{"formula": "Ga2Na2SiS6", "sg": "No. 43", "xc": "r²SCAN+rVV10", "mean atomic volume [Å³/atom]": 22}
{"formula": "delta-CsPbI3", "sg": "Pnma", "xc": "r²SCAN+rVV10", "mean atomic volume [Å³/atom]": 44, "experimental value": "volume = 47.46 Å³/atom (295 K, diffraction)"}
{"formula": "K2IBr3", "sg": "No. 166", "xc": "r2SCAN", "mean atomic volume [Å³/atom]": 43}
{"formula": "HfTaSi", "sg": "Fmmm", "xc": "r2SCAN", "mean atomic volume [Å³/atom]": 17}
{"formula": "AlNi4Mn2Ti", "sg": "No. 123", "xc": "r2SCAN", "mean atomic volume [Å³/atom]": 12}
{"formula": "YCoB4", "sg": "Cmcm", "xc": "r2SCAN", "mean atomic volume [Å³/atom]": 9}
{"formula": "Be6Ir3Os4Re2", "sg": "No. 139", "xc": "r2SCAN", "mean atomic volume [Å³/atom]": 12}
{"formula": "NiIBr", "sg": "No. 87", "xc": "r²SCAN+rVV10", "mean atomic volume [Å³/atom]": 28}
{"formula": "AlNaS2", "sg": "No. 140", "xc": "r²SCAN+rVV10", "mean atomic volume [Å³/atom]": 20}
{"formula": "BeV4SiSb2", "sg": "No. 140", "case": "without spin polarization", "xc": "r2SCAN", "mean atomic volume [Å³/atom]": 15}
{"formula": "Hg4SF2", "sg": "No. 5", "xc": "r²SCAN+D4", "mean atomic volume [Å³/atom]": 22}
{"formula": "ZrMnLuF9", "sg": "No. 156", "xc": "r2SCAN", "mean atomic volume [Å³/atom]": 18}
{"formula": "L12 Rh3Nb", "case": "without spin polarization", "xc": "r2SCAN", "mean atomic volume [Å³/atom]": 14, "experimental value": "Rh3Nb (Pm-3m): volume = 14.43 Å³/atom (diffraction)"}
{"formula": "CaAuAl", "sg": "Pnma", "xc": "r2SCAN", "mean atomic volume [Å³/atom]": 21}
{"formula": "FeCoCl4", "sg": "No. 74", "xc": "r²SCAN+U", "mean atomic volume [Å³/atom]": 22}
{"formula": "SrSO3 (strontium sulfite)", "sg": "No. 160", "xc": "r2SCAN", "mean atomic volume [Å³/atom]": 15}
{"formula": "TiBe4N4", "sg": "No. 186", "xc": "PBE", "mean atomic volume [Å³/atom]": 8}
{"formula": "PtPd2Li2S4", "sg": "No. 12", "xc": "r²SCAN+rVV10", "mean atomic volume [Å³/atom]": 17}
{"formula": "DyPt4Pb", "sg": "F-43m", "xc": "r2SCAN", "mean atomic volume [Å³/atom]": 19}
{"formula": "TaTl2CsS4", "sg": "No. 114", "xc": "r2SCAN", "mean atomic volume [Å³/atom]": 32}
{"formula": "CoMnSi", "sg": "No. 189", "xc": "r2SCAN", "mean atomic volume [Å³/atom]": 12, "experimental value": "CoMnSi (Pnma): volume = 12.34 Å³/atom (diffraction)"}
{"formula": "KGdC2O6", "sg": "No. 15", "xc": "r2SCAN", "mean atomic volume [Å³/atom]": 13}
{"formula": "Ni3CoTmB4", "sg": "No. 11", "case": "without spin polarization", "xc": "PBE", "mean atomic volume [Å³/atom]": 10}
{"formula": "W2Ta3Ge3B", "sg": "No. 193", "xc": "PBE", "mean atomic volume [Å³/atom]": 15}